Computed values

With TPSS, we obtain for CaCd2P2 in P-3m1 a calculated band gap of 1.00 eV. Experiment gives it a band gap of 1.58 eV (powder, photoluminescence). Calculations on alpha-Sr2VO4 ((001)-plane biaxial strain: -1.5%) with DFT (PBEsol) yield a magnetic moment of 0.12 μB per atom. Calculations on C9H5N in P-1 with DSH (remark: doubtful: the k-mesh, or the interpolation on it, may be too coarse) yield a calculated band gap of 4.93 eV. With MACE-MPA-0 (machine-learned potential), we obtain for PtCuAl in Imma a formation energy of -0.43 eV per atom.